Computed values

HSE06 predicts that lithium digermanate (space group Ccc2) has a calculated least direct gap of 5.48 eV and a calculated band gap with spin-orbit coupling of 5.33 eV.
HSE06 gives Sc3TaO7 (space group C2221) a calculated least direct gap of 5.22 eV.
HSE06 predicts that Ti2Si2O7 (space group C2/m) has a calculated least direct gap of 3.22 eV.
HSE06 predicts that cubic pyrochlore cadmium pyroniobate has a calculated least direct gap of 4.01 eV and a calculated band gap with spin-orbit coupling of 3.54 eV.
HSE06 gives LiHg2AlTe4 (space group Pmn21) a calculated least direct gap of 1.59 eV and a calculated band gap with spin-orbit coupling of 1.29 eV.
HSE06 gives MgCdZn2O4 (space group Pmn21) a calculated least direct gap of 2.64 eV, a calculated band gap with spin-orbit coupling of 2.64 eV, a density of 5.35 g/cm³ and an energy above competing phases of 31 meV/atom.
HSE06 predicts that cubic TiS2 (space group Fd-3m) has a calculated least direct gap of 0.25 eV.
HSE06 gives TlLaMo2O8 (space group I-4) a calculated least direct gap of 3.52 eV, a calculated band gap with spin-orbit coupling of 3.32 eV, a density of 5.91 g/cm³ and an energy above competing phases of 38 meV/atom.
HSE06 gives HgCdPCl (space group Pmma) a calculated least direct gap of 2.60 eV and a calculated band gap with spin-orbit coupling of 2.61 eV.
HSE06 predicts that In3GaN4 (space group Cm) has a calculated least direct gap of 1.06 eV, a calculated band gap with spin-orbit coupling of 1.06 eV, a density of 6.79 g/cm³ and an energy above competing phases of 102 meV/atom.
In the lab, Nd2Sn2O7 (Fd-3m) shows a band gap of 3.5 eV (pyrochlore). HSE06 predicts that pyrochlore neodymium stannate (remark: 4f levels left out) has a calculated least direct gap of 4.44 eV.
HSE06 gives Sb2AsS2 (space group C2/m) a calculated least direct gap of 0.84 eV.
HSE06 gives Er2MoO6 (space group C2/c) (remark: 4f levels left out) a calculated least direct gap of 3.54 eV.
As measured, CuIn5Te8 (alloy, I-42m) has a band gap of 0.94 eV (UV-vis absorption). HSE06 gives CuIn5Te8 (space group C2) a calculated least direct gap of 0.99 eV, a calculated band gap with spin-orbit coupling of 0.79 eV, a density of 5.63 g/cm³ and an energy above competing phases of -5 meV/atom.
HSE06 gives CaCd3Se4 (space group P-43m) a calculated least direct gap of 2.13 eV and a calculated band gap with spin-orbit coupling of 2.00 eV.
HSE06 gives BiTiNbO6 (space group Pna21) a calculated least direct gap of 3.73 eV and a density of 6.69 g/cm³.